Calculated properties

Crystal; Space group; System; lab value; Functional; Remark; Result
K5Cl3Br2; C2/m; neutral Br vacancy, 30-atom cell; -; DFT (PBE); -; "theoretical widest gap near the Fermi level 3.711 eV; theoretical gap between filled and empty levels 0.064 eV"
HgSnCO; R3m, no. 160; -; -; HSE06 hybrid DFT; -; "theoretical widest gap near the Fermi level 0.356 eV; theoretical gap between filled and empty levels 0.356 eV"
Zr3Si3N8; R3, no. 146; neutral vacancy on the silicon sublattice (V_Si), supercell of 28 atoms; -; HSE06@PBE; doubtful; theoretical widest gap near the Fermi level 1.642 eV
černýite (Cu2CdSnS4); -; -; band gap 1.41 eV; DFT-LDA; -; "theoretical widest gap near the Fermi level 0.401 eV; theoretical gap between filled and empty levels 0.024 eV"
Zn6S5Se; P3m1, no. 156; phosphorus dopant on a sulfur site (P_S) (site 5 of 5), 1-in-20 replacement; -; HSEsol; doubtful: a missing or small moment may come from starting with too little spin, or none; "theoretical widest gap near the Fermi level 2.627 eV; net spin moment of the cell 0.000 μB; largest spin moment on one atom 0.000 μB"
MgO2; R-3m, no. 166; scandium dopant on a magnesium site (Sc_Mg), 1-in-8 replacement; MgO2 (Pa-3): optical gap 4.41 eV (nanostructure, UV-Vis absorption); DFT (PBEsol); -; "theoretical widest gap near the Fermi level 1.512 eV; theoretical gap between filled and empty levels 0.000 eV"
CdZnSe2; R3m, no. 160; gold dopant on a cadmium site (Au_Cd), 1-in-7 replacement; undoped CdZnSe2 (alloy, F-43m): band gap 2.1 eV (experimental value quoted from Adachi's 2009 compilation); DFT (PBE); doubtful: the moment doesn't fit the electron count, so bands are partly filled on this k-mesh; "theoretical widest gap near the Fermi level 0.289 eV; theoretical gap between filled and empty levels 0.000 eV"
β-SiC; -; phosphorus dopant on a carbon site (P_C), 1-in-16 replacement; undoped SiC (3C, F-43m): band gap 2.36 eV (approximate); DFT (PBEsol); -; "theoretical widest gap near the Fermi level 0.634 eV; theoretical gap between filled and empty levels 0.000 eV"